First-principles data

Q: What does TPSS give for the (11-20) surface of Mg2PCl (space group P3m1) (5.9 Å film)?
A: The EA is 3.57 eV.

Task: estimate the PBE+D3(BJ) result for cinnabar-type CdTe (remark: doubtful: it includes the strain energy of another functional's geometry).
Answer: formation energy -0.29 eV per atom
As measured, CdTe (F-43m) has a formation enthalpy of -24 kcal/mol (300 K).

Task: estimate the PBEsol result for vanadium replacing W in Al6TiW (space group P4/mmm) (1-in-4 replacement).
Answer: ΔE_sub -0.66 eV

Task: estimate the WC result for Cl replacing S in a sheet of HfS2Se2Sn (with 25% chlorine) (remark: doubtful).
Answer: work function Φ 5.22 eV

Q: What does PBE give for a neutral Li vacancy in CLi (space group Immm) (32-atom supercell at -1.2% equibiaxial strain parallel to (001), Li-rich growth conditions) (remark: doubtful: it includes the strain energy of another functional's geometry)?
A: The defect formation energy is 4.14 eV.

Task: estimate the r2SCAN result for Ti replacing Nb in rhombohedral KNbO3 (1-in-7 replacement) (remark: doubtful).
Answer: ΔE_sub 1.72 eV

Task: estimate the PBE result for the Al3As5Ga2(11-20) surface (space group R3m) (slab thickness = 4.1 Å).
Answer: mean NN distance 2.421 angstrom, extent of the slab's atomic coordinates along the surface normal 2.526 angstrom and minimum nearest-neighbour distance 2.414 angstrom

Task: estimate the PBE result for the (110) surface of rock-salt CsCl (space group Fm-3m) (7.3 Å film).
Answer: EA 1.37 eV

Task: estimate the rev-vdW-DF2 result for a 2D sheet of GaIn3Se4 (remark: doubtful).
Answer: IP 6.20 eV

Q: What does mBJ give for a neutral O vacancy (site 2 of 5) in Bi2O10Se3 (space group C2/c) (30-site supercell)?
A: The calculated widest band gap in the vicinity of the Fermi level is 4.234 eV and the calculated E_gap (HOMO-LUMO) is 4.234 eV.

Q: What does PBEsol give for a neutral Sb vacancy in Ga2InP2Sb (space group P3m1) (24-site supercell)?
A: The density of states N(E) averaged over approximately EF ± 0.4 eV is 0.226 states/eV per atom.

Task: estimate the rev-vdW-DF2 result for In substituting for Pt (site 2 of 3) in Pt3SSe5 (space group P3m1) (1 in 12).
Answer: ΔE_sub -0.27 eV

Task: estimate the PBEsol result for the LaN2OTa(110) surface (space group Fmmm) (slab thickness = 8.4 Å).
Answer: IP 4.74 eV

Task: estimate the MACE-MPA-0 (machine-learned potential) result for the orthorhombic GeMgN2(100) surface (slab thickness = 8.2 Å).
Answer: γ_surf 1.71 J/m²

Task: estimate the TPSS result for Ni2Pd4Sn3 (space group Amm2).
Answer: density of states N(E) averaged over approximately EF ± 0.4 eV 0.348 states/eV per atom

Task: estimate the PBE0@PBE result for the Bi2CaMg2(0001) surface (space group P-3m1) (slab thickness = 7.6 Å).
Answer: calculated minimum vertical band gap 1.909 eV

Q: What does PBE+D3(BJ) give for Li replacing Mg in HgMgS2 (space group R3m) (1-in-7 replacement) (remark: doubtful: it includes the strain energy of another functional's geometry)?
A: The ΔE_sub is 1.40 eV.

Task: estimate the HSE06 result for a neutral As vacancy (site 1 of 2) in Al4As3Sb (space group P-42m) (biaxially strained by +1.5% in the (001) plane, cell of 64 atoms) (remark: doubtful: the step to a band edge, which was taken from another method's bands, may not hold here).
Answer: calculated E_gap (HOMO-LUMO) 0.051 eV

Q: What does PBEsol give for a slab model of the (111) surface of In3Y (approximately 11 Å thick, with Pd on the outermost In sites)?
A: The work function Φ is 3.42 eV.

Task: estimate the HSEsol result for B2CsNa4O6Rb (space group Pmm2) (remark: doubtful: it includes the strain energy of another functional's geometry).
Answer: mixing energy relative to CsNa2BO3 and RbNa2BO3 in the Pmmn structure 1.458 meV atom⁻¹

Task: estimate the PBEsol result for the (001) surface of CoNi2Si6 (space group Immm) (5.7 Å film).
Answer: γ_surf 1.73 J/m²

Task: estimate the PBE result for Pb5S4Se (space group C2/m) (remark: doubtful).
Answer: average electron effective mass 0.14 m_0

Task: estimate the MACE-MPA-0 (machine-learned potential) result for the (110) surface of LiPdAgIn (space group F-43m) (9.0 Å film).
Answer: γ_surf 0.82 J/m²

Q: What does r2SCAN give for MgO2Zn (space group P4/mmm)?
A: The largest normal-mode wavenumber at the simulation cell's Brillouin-zone center is 519.0 1/cm.

Q: What does PBEsol give for InO3Sc (space group R3c) (remark: doubtful: it includes the strain energy of another functional's geometry)?
A: The formation energy is -2.59 eV per atom.

Q: What does PBE give for CdCs2F6Hg (space group Fm-3m)?
A: The V/N is 19.6 Å^3/atom.

Task: estimate the r²SCAN+D3(BJ) result for Sb substituting for Te in trigonal Te (space group P3221) (11.1% Sb).
Answer: unit-cell parameter a 4.478 angstrom, lattice constant c 5.747 angstrom, mean dopant–neighbour distance over the 2 closest atoms 2.874 angstrom and change in average atomic volume -3.323 %

Task: estimate the RPBE result for tetragonal F2HK.
Answer: calculated bandgap 6.87 eV

Task: estimate the PET-OMAD-S (machine-learned potential) result for LiH (space group Fm-3m).
Answer: V/N 7.8 Å^3/atom
When LiH (Fm-3m) is measured, the volume is 8.16 Å³/atom (diffraction).

Q: What does EAM (force field) give for the AlNi(11-20) surface (space group R-3m) (slab thickness = 6.8 Å)?
A: The γ_surf is 1.73 J/m².

Q: What does r2SCAN give for AlBN2 (space group P-4m2)?
A: The calculated widest band gap in the vicinity of the Fermi level is 3.625 eV and the calculated E_gap (HOMO-LUMO) is 3.625 eV.

Q: What does PBE give for the (010) surface of PtPdGeSi (space group P21/m) (5.4 Å film)?
A: The work function Φ is 4.58 eV.